{"formula": "Nb10Si7 (niobium silicide)", "sg": "P-31m", "case": "zinc on the silicon site (6-fold site), 1/14 substitution", "xc": "PET-MAD-S 1.6 (machine-learned potential)", "substitution energy [eV]": 1.2}
{"formula": "YMo4Cu3O12", "sg": "Im-3", "xc": "PBEsol", "volume [Å³ per atom]": 11}
{"formula": "WMo2O6", "sg": "P42/mnm", "xc": "PBEsol", "remark": "without LO-TO splitting", "highest zone-center phonon frequency [cm⁻¹]": 742}
{"formula": "NiZnAs (nickel zinc arsenide)", "sg": "F-43m", "case": "silver on the nickel site, 1/8 substitution", "xc": "r2SCAN", "lattice constant a [Å]": 5.683, "mean distance from the doped site to its 8 nearest neighbours [Å]": 2.619, "change in volume per atom [%]": 3.800}
{"formula": "Hf2TiGe2 (hafnium titanium germanide)", "sg": "P4/mbm", "xc": "r2SCAN", "volume [Å³ per atom]": 18}
{"formula": "LiVO2 (lithium vanadium oxide)", "sg": "I41/amd", "xc": "r2SCAN", "density of states within about 0.4 eV of the Fermi level [states/eV per atom]": 0.419, "largest spin moment on one atom [μB]": 1.546}
{"formula": "BaMgO2 (barium magnesium oxide)", "sg": "Pnma", "case": "(001) slab, film 6.0 angstroms in thickness", "xc": "r2SCAN", "ionization potential [eV]": 4.8}
{"formula": "LaBi2AlO6 (lanthanum bismuth aluminum oxide)", "sg": "R3", "case": "neutral oxygen vacancy (3-fold site), 30 atoms per supercell, pure elements as reference", "xc": "r2SCAN+rVV10", "formation energy [eV]": 3.8}
{"formula": "MnTe2", "sg": "P-3m1", "case": "Ga substituting for Mn, 1 in 9", "xc": "r2SCAN", "density of states within about 0.4 eV of the Fermi level [states/eV per atom]": 0.417, "spin polarisation near the Fermi level [%]": 47.74, "net spin moment of the cell [μB]": 24.58, "largest spin moment on one atom [μB]": 3.752}
{"formula": "VSn2", "sg": "P6222", "case": "(0001) surface, 4.9 Å film", "xc": "PBEsol+DMFT", "computed band gap [eV]": 0.0}
{"formula": "Ga2MgSiN4(100) surface", "sg": "I-42m", "case": "film 11.4 angstroms in thickness", "xc": "LDA", "ionization potential [eV]": 6.2}
{"formula": "PdNiIn3", "sg": "P-3m1", "case": "(10-10) surface, 3.8 Å film", "xc": "r2SCAN", "remark": "doubtful", "density of states within about 0.2 eV of the Fermi level [states/eV per atom]": 0.749}
{"formula": "Zr-Ag-Ga compound Zr6AgGa", "sg": "Pm-3", "xc": "PBEsol", "density of states within about 0.4 eV of the Fermi level [states/eV per atom]": 0.930}
{"formula": "Pd-Ag-Sn compound Pd2AgSn2", "sg": "P-3m1", "xc": "PET-OMat-S (machine-learned potential)", "formation energy [eV per atom]": -0.4}
{"formula": "Ba2CrF6 (barium chromium fluoride)", "sg": "Cmce", "xc": "r2SCAN0", "computed band gap [eV]": 5.3}
{"formula": "MgCd2S3 (magnesium cadmium sulfide)", "sg": "Cm", "case": "neutral cadmium vacancy (site 2 of 4), simulation box of 36 atoms", "xc": "r2SCAN", "net spin moment of the cell [μB]": 2, "largest spin moment on one atom [μB]": 0.303}
{"formula": "Ca2MgPd4Sb3 (calcium magnesium palladium antimonide)", "sg": "P-4m2", "case": "neutral calcium-on-antimony antisite defect (5-fold site), simulation box of 30 atoms", "xc": "r2SCAN", "density of states within about 0.4 eV of the Fermi level [states/eV per atom]": 0.384}
{"formula": "Y3Sc4InN8 (yttrium scandium indium nitride)", "sg": "P-4m2", "xc": "DD-r2SCANH", "computed widest gap near the Fermi level [eV]": 1.403, "computed gap between filled and empty levels [eV]": 1.403}
{"formula": "CuPS3", "sg": "P42/mnm", "xc": "PBEsol+D3(BJ)", "computed widest gap near the Fermi level [eV]": 1.248, "computed gap between filled and empty levels [eV]": 1.248, "expt.": "band gap = 2.2 eV (298 K, UV-vis diffuse reflectance)"}
{"formula": "rhombohedral barium titanate", "case": "cadmium on the titanium site, 1/7 substitution", "xc": "SCAN", "remark": "doubtful: it includes the strain energy of another functional's geometry", "substitution energy [eV]": 9.9}
{"formula": "Ga6InAs3Sb4", "sg": "Imm2", "xc": "r2SCAN", "lattice constant a [Å]": 4.241, "lattice constant b [Å]": 4.243, "lattice constant c [Å]": 41.95}
{"formula": "W-Au compound W3Au", "sg": "Fm-3m", "xc": "MACE-MPA-0 (machine-learned potential)", "remark": "doubtful: the cell and its end members may not have kept one structure", "energy of mixing from W and Au in the Im-3m structure [meV/atom]": 543.0}
{"formula": "Ba-Ag-Zn compound Ba2AgZn7", "sg": "P-4m2", "xc": "r2SCAN+D4", "density of states within about 0.4 eV of the Fermi level [states/eV per atom]": 0.572}
{"formula": "calcium carbonate-IIIb(001) surface", "case": "film 12.4 angstroms in thickness", "xc": "PBEsol", "ionization potential [eV]": 5.8}